Task: estimate the PBE result for Mn2NCl (R-3m, rhombohedral) (remark: not the ground state).
Answer: total magnetic moment per atom 1.41 μB per atom

Task: estimate the PBEsol result for triiron tetraselenide (C2/m, monoclinic) (-0.8% (010) biaxial strain).
Answer: total magnetic moment per atom 0.43 μB per atom
When unstrained Fe3Se4 (C2/m) is measured, the saturation moment per atom is 0.1286 μB (powder, experimental value quoted from Lambert-Andron 1969).

Task: estimate the PBE result for MnFePd6 (P4/mmm) (on the lattice of MnFeNi6).
Answer: total magnetic moment per atom 1.02 μB per atom

Task: estimate the PBEsol0 result for Ni2GeO4 (Fd-3m) (+1.5% biaxial strain in the (001) plane).
Answer: total magnetic moment per atom 0.57 μB per atom